Computed values

| Crystal | Space group | System | lab value | Functional | Remark | Theoretical energy band gap [eV] |
|---|---|---|---|---|---|---|
| t-barium tetrafluorostannate | - | two-dimensional crystal, 2 layers | - | SCAN | - | 3.8 |
| tetragonal bismuth oxide bromide | - | two-dimensional crystal, 2 layers | bulk BiOBr (matlockite, P4/nmm): band gap 2.7 eV (indirect, approximate value) | optB86b-vdW | - | 2.2 |
| ZnBi2Te4 | No. 166 | - | - | DFT (PBE) | doubtful: the gap is so narrow that the bands may be crossed or inverted | 0.0 |
| ordered Hf0.5Ti0.5O2 | No. 11 | (010)-oriented surface, 7.7 Å film | Hf0.5Ti0.5O2 (orthorhombic, Pbcn): optical gap 3.42 eV (film, annealed, indirect allowed transition, XPS Hf:Ti 0.38:0.62, optical absorption) | DFT (PBE) | - | 3.9 |
| CeMg2Si2-type BaPd2As2 | - | - | band gap 0 eV (a metal, no gap) | DFT (PBEsol) | - | 0.0 |
| InGaSeTe | Cm | sheet, 2 layers | - | HSE06@PBE | - | 1.2 |
| orthorhombic ruthenium ditelluride | - | (100)-oriented surface, 13.4 Å film | bulk RuTe2 (phase not stated): band gap 0.25 eV | HSEsol | - | 0.0 |
| Ge2SiC | No. 160 | (11-20)-oriented surface, 5.3 Å film | - | DFT (PBE) | - | 0.0 |
| Ta2O5 | Cmmm | - | Ta2O5 (phase not stated): band gap 3.9 eV | PW91 | - | 2.1 |
| table salt | - | (110)-cut slab, about 8 Å thick, with K for the outermost Na | - | HSE06@PBE | - | 5.6 |
| MgZnO2 | Cmmm | - | MgZnO2 (alloy, P63mc): band gap 4.5 eV (film) | GW (G0W0@PBEsol) | - | 3.7 |
| MoReS3Se | No. 6 | - | - | DFT (PBE) | - | 0.0 |